First-principles data

Q: What does rVV10 give for La2SeF2Cl2 (R-3m) (-2.4% uniaxial strain along [1-100])?
A: The strain energy is 4.020 meV per atom and the stress along the uniaxial loading direction (positive for tension) is -2.361 GPa.

Q: What does PET-OMat-S+D3(BJ) (machine-learned potential) give for ZrSe2I2 (C2/m) (remark: without LO-TO splitting)?
A: The ω_max(Γ) is 307 cm^-1.

Q: What does SevenNet-0 (machine-learned potential) give for BaSc2HfO6 (R3)?
A: The ΔE_f is -3.4 eV/atom.

Task: estimate the DFT (PBEsol) result for TaAg2In (F-43m) (remark: doubtful: two programs disagree under PBEsol).
Answer: ρ(300 K) 32 μΩ-cm

Task: estimate the DFT-LDA result for Pd2PtTe6 (R-3).
Answer: ΔE_f -0.3 eV/atom

Task: estimate the HSE06 hybrid DFT result for MoFe3Si2 (P4/mmm) (+1.6% uniaxial strain along [001]).
Answer: V/N 11 Å³ per atom

Q: What does r2SCAN meta-GGA give for Ba2TiPtO6 (Fm-3m)?
A: The lowest ω_opt(Γ) (< 0 if imaginary) is 131.7 cm^-1, the κ_l,avg (300 K) is 7.480 W/(m K) and the κ_l,avg (300 K, no isotope scattering) is 7.515 W/(m K).

Q: What does DFT (PBEsol) give for K2GeBr4 (C2/m)?
A: The V/N is 31 Å³ per atom.

Q: What does r2SCAN meta-GGA give for ordered Mg0.75Cd0.125Zn0.125Se (P4/mmm) (on the lattice of Mg6CdZnS8)?
A: The nearest-neighbor distance averaged over all atoms is 2.578 Å and the mean Se-site bond distance (CN = 6) is 2.614 Å.

Task: estimate the r2SCAN+rVV10 result for Ca2PtAuN (P4/mmm) (on the lattice of Ca2NiAuN).
Answer: density of states within about 0.2 eV of the Fermi energy 0.285 states/eV per atom

Task: estimate the DFT (PBEsol) result for Cd3Pd (I4/mmm).
Answer: in-plane ρ_0 × λ (⊥ c) 9.172 10⁻¹⁶ Ω m² and ρλ along the c-axis 12.97 10⁻¹⁶ Ω m²

Task: estimate the r2SCAN meta-GGA result for LuSbO4 (Cmmm).
Answer: ΔE_f -2.6 eV/atom

Q: What does r2SCAN meta-GGA give for Fr3TeS (P-6)?
A: The m_e* is 0.27 mₑ.

Q: What does HSE06 hybrid DFT give for Ba4BiAsO8 (Cmmm) (+0.75% uniaxial strain along [100])?
A: The lowest ω_opt(Γ) (< 0 if imaginary) is -40.98 cm^-1.

Q: What does r2SCAN meta-GGA give for In5P4As (Imm2)?
A: The m_h* (harmonic average over directions) is 0.151 mₑ, the arithmetic mean of the Voigt and Reuss shear moduli is 33.48 GPa, the modulus of elasticity (Hill average) is 85.93 GPa, the VRH Poisson's ratio is 0.283 and the Vickers hardness H_V from an empirical formula is 5.056 GPa.

When AlN (F-43m) is measured, the band gap is 5.34 eV (zincblende).
Q: What does evGW@r2SCAN give for cubic aluminum nitride (F-43m)?
A: The computed band gap is 5.6 eV.

Q: What does PET-OMat-S (machine-learned potential) give for Ru2NiAl3 (P4/mmm) (remark: without LO-TO splitting)?
A: The ω_max(Γ) is 343 cm^-1.

Task: estimate the rVV10 result for alpha-O (C2/m) (at 6 GPa).
Answer: lowest ω_opt(Γ) (< 0 if imaginary) 58.92 cm^-1

Task: estimate the AM05 result for Ba2SrCl6 (P-62m).
Answer: m_h* (harmonic average over directions) 1.242 mₑ

Q: What does HISS+SOC give for ordered Ga0.25Al0.75As0.25P0.75 (P3m1)?
A: The V/N is 21 Å³ per atom.

Q: What does r2SCAN+rVV10 give for Sn3TeSe5 (R3) (-1.5% biaxial strain in the (0001) plane) (remark: without LO-TO splitting)?
A: The ω_max(Γ) is 248 cm^-1.

Task: estimate the MACE-MPA-0 (machine-learned potential) result for Pt2AuIn (P4/mmm).
Answer: c44 54.54 GPa, VRH Poisson's ratio 0.375, speed of sound (longitudinal, polycrystalline) 3.693 km/s, S-wave velocity of the polycrystalline material 1.651 km/s and Θ_D (elastic) 214.8 K

Task: estimate the r2SCAN meta-GGA result for MnFeB2 (Amm2) (+1.5% biaxial strain in the (001) plane).
Answer: lowest ω_opt(Γ) (< 0 if imaginary) 219.3 cm^-1

When AgGaO2 (Pna21) is measured, the volume is 13.59 Å³/atom (293 K, diffraction).
Q: What does DFT-LDA give for α-silver gallium oxide?
A: The V/N is 12 Å³ per atom.